Calculated properties

AM05 predicts that Mg₂CdZn₂S₅ (I4̄m2) has a theoretical band gap of 2.4 eV.
r2SCAN meta-GGA gives a neutral C vacancy (site 2 of 4) in Hf2Zr5C7 (R-3m) (42-atom cell) a density of states within about 0.4 eV of the Fermi level of 0.147 states/eV per atom.
DFT (PBEsol) gives a neutral Mo-site vacancy in TaW₆Mo (Cmmm) (32-atom cell, from the pure elements) a formation energy of 4.3 eV.
HISS predicts that a two-dimensional crystal of Ni₂Se₃S has a theoretical widest gap near the Fermi level of 0.586 eV and a theoretical gap between filled and empty levels of 0.586 eV.
r2SCAN meta-GGA gives Si-site Zn (site 2 of 4) in Pd₃NiSi₄ (Pm) (1 in 16) a lattice constant a of 5.500 Å, a lattice constant b of 3.385 Å, a lattice constant c of 6.051 Å, a mean distance from the doped site to its 8 nearest neighbours of 2.608 Å and a change in volume per atom of 0.066 %.
Experimentally, bulk Sr2Cu2ZnO2S2 (I4/mmm) has a band gap of 2.7 eV. HSE06 hybrid DFT predicts that the (100) facet of Sr₂Cu₂ZnO₂S₂ (I4/mmm) (6.0 Å film) has a theoretical band gap of 1.6 eV.
HSE06 hybrid DFT predicts that the (110) facet of CuMoO₄ (cupric molybdate) (Cmcm) (4.8 Å film) (remark: doubtful) has a theoretical band gap of 3.4 eV.
SevenNet-0 (machine-learned potential) predicts that the (010) facet of CdHg₂Zn₂Te₅ (R3m) (6.7 Å film) has a surface energy of 0.2 J/m2.